Pt2Si (Fm-3m)
functional: DFT-r2SCAN
E_form: -0.76 eV per atom
measured: Pt2Si (I4/mmm): formation enthalpy -190 kJ/mol, or -0.64 eV/atom (298.15 K, calorimetry)

GeBrF (Pnma)
functional: r²SCAN+rVV10
E_form: -1.34 eV per atom

CrSCl (F-43m)
functional: r²SCAN+rVV10
E_form: -1.27 eV per atom

ThPd2Si2 (I4/mmm)
functional: DFT-r2SCAN
E_form: -0.96 eV per atom

Nd6Ti8O25 (P-1)
functional: DFT-r2SCAN
E_form: -3.53 eV per atom

Zr6CuGa (Pm-3)
functional: DFT-r2SCAN
E_form: -0.17 eV per atom

Au3TlGe (Amm2)
functional: DFT-r2SCAN
E_form: -0.03 eV per atom

LiAt (Fm-3m)
functional: r²SCAN+rVV10
E_form: -1.15 eV per atom